Simulation summary

collapsed tetragonal CaFe₂As₂, (101) face, 11.0 Å slab; PBEsol (remark: doubtful); mean distance to the nearest neighbour 2.407 Å; distance between the film's outermost nuclei 10.13 Å; shortest distance between two atoms 2.221 Å
ferroelectric LiTaO3 (R3c), (11-20) surface, 10.4 Å film; HSE06; calculated band gap 5.0 eV; vs measured: bulk LiTaO3 (R3c): band gap = 4.8 eV (powder, UV-vis diffuse reflectance)
Bi1 Fe1 O6 Ru1 Ti1 (R3, no. 146); WC; largest spin moment on one atom 3.613 μB; energy of mixing from TiBiRu2O6 and TiBiFe2O6 in the R3 structure -18.42 meV/atom
Mg2GeSiN4 (Pc); LDA; lattice constant a 5.048 Å; lattice constant b 6.499 Å; lattice constant c 5.345 Å
B1 N1 (Fmm2, no. 42); rev-vdW-DF2; volume 9 Å³/atom; vs measured: B1 N1 (F-43m): volume = 5.91 Å³/atom (diffraction)
trigonal SrGe₂, (112̄0) face, 6.3 Å slab; PBE; work function 3.6 eV
FeNiB2 (Pmn21); BLYP (remark: doubtful: it includes the strain energy of another functional's geometry); energy of formation -0.1 eV/atom
vacancy-ordered double perovskite Rb₂WCl₆ (Fm3̄m, no. 225), (111) face, 11.4 Å slab; PBE (remark: doubtful: it includes the strain energy of another functional's geometry); surface energy 0.1 J/m2
Hg1 S1 Se1 Zn1 (P3m1, no. 156), (112̄0) face, 8.1 Å slab; HSE06; ionization energy 6.2 eV
Mg1 Te2 Zn1 (P3m1, no. 156), (112̄0) face, 8.8 Å slab; HSE06@PBE; calculated smallest direct gap 3.068 eV
Al1 As1 Ni1 Pt1 (Pmn2₁, no. 31); LDA; density of states within about 0.2 eV of the Fermi level 0.319 states/eV per atom
Al1 Ga1 In2 O6 (P6̄m2, no. 187); LDA; lattice constant a 3.254 Å; lattice constant c 11.84 Å
Hf1 Se2, Sb_Se center in a sheet, biaxial ε_∥ = -0.8%, doping level 1 in 24; SevenNet-0 (machine-learned potential); substitution energy 1.9 eV
Al6 As5 P1 (Cm, no. 8), (010) face, 6.0 Å slab; PBE; surface energy 0.8 J/m2
TiCoSi (Pnma), (100) surface, 6.1 Å film; LDA; work function 4.8 eV
B1 Na3 S3 (C2/c, no. 15); r2SCAN+D3(BJ); volume 20 Å³/atom; vs measured: volume = 20.90 Å³/atom (diffraction)
Cs2GeCl6, (111) film, about 11 Å thick, with Cu for the outermost Cs; HSE06; ionization energy 7.5 eV
HfPtS2Te2 (Pm); PBE+D3(BJ); density of states within about 0.2 eV of the Fermi level 0.189 states/eV per atom
S1 Se1 Sn1 (C2/m, no. 12), free-standing 2D crystal, number of layers: 2; MACE-MPA-0+D3(BJ) (machine-learned potential); cleavage energy 0.4 J/m2
AlCl3 (C2/m), sheet, 3 layers; HSE06; electron affinity 2.1 eV
Ca3 Mg1 Te8 (R3̄, no. 148); r2SCAN (remark: doubtful); mean electron mass 1.19 m_e
FeB-type TiSi, V_Si⁰ center, periodic cell with 32 atoms; LDA; density of states within about 0.4 eV of the Fermi level 0.573 states/eV per atom
cubic SrSnO₃; LDA; longitudinal speed of sound in a polycrystal 6.904 km/s; transverse speed of sound in a polycrystal 3.932 km/s; elastic Debye temperature 551.2 K
t-Te, (0001) face, 4.0 Å slab; HSE06; work function 4.1 eV; vs measured: Te (P3121): work function = 5 eV (photoelectric)
Ga2PAs (Pmn21), (100) surface, 7.9 Å film; HSE06@PBE; ionization energy 5.7 eV
Nb2 Sn1 V1 (Ama2, no. 40); PBE; density of states within about 0.2 eV of the Fermi level 1.395 states/eV per atom
Mg1 O2 Zn1 (R3̄m, no. 166), V_Mg⁰ center, periodic cell with 28 atoms; PBEsol (remark: doubtful: the moment doesn't fit the electron count, so bands are partly filled on this k-mesh); net spin moment of the cell 1.694 μB; largest spin moment on one atom 0.135 μB
L10 PdHg; PBEsol; lattice constant a 3.034 Å; lattice constant c 3.711 Å; vs measured: a = 3.026, c = 3.702 Å (AuCu type)
ZnGeO₃ ilmenite, B_Ge center, x_B = 12.5%; PBE; lattice constant a 5.010 Å; lattice constant c 14.18 Å; mean distance from the doped site to its 6 nearest neighbours 2.148 Å; change in volume per atom -0.730 %
GaSBr (Pmmn), sheet, 2 layers; LDA; electron affinity 5.3 eV
NiCoAl (F-43m); MACE-MPA-0 (machine-learned potential); volume 14 Å³/atom
Ga1 O4 P1 (I4̄, no. 82), (100) face, 9.9 Å slab; HSE06@PBE; ionization energy 9.9 eV